Compound, Space group, Case, Method, Remark, Magnetization M [μ_B/atom], expt.
trigonal SrRuCoO₆, P312, -, EV93, -, 0.11, -
cubic VMnFeAl, F-43m, -, MS-PBEl, doubtful, 0.25, "saturation moment per atom = 0.21 μB (quaternary Heusler with Fe/Mn disorder, 3 K, isothermal magnetization)"
orthorhombic RuCo₅Cu₂, Immm, +1.5% shear strain between [001] and [100], DFT-r2SCAN, -, 1.35, -
monoclinic Mg₂Mn₂S₃Te, Cm, spins up-up-down, DFT-HSE06, -, 0.42, -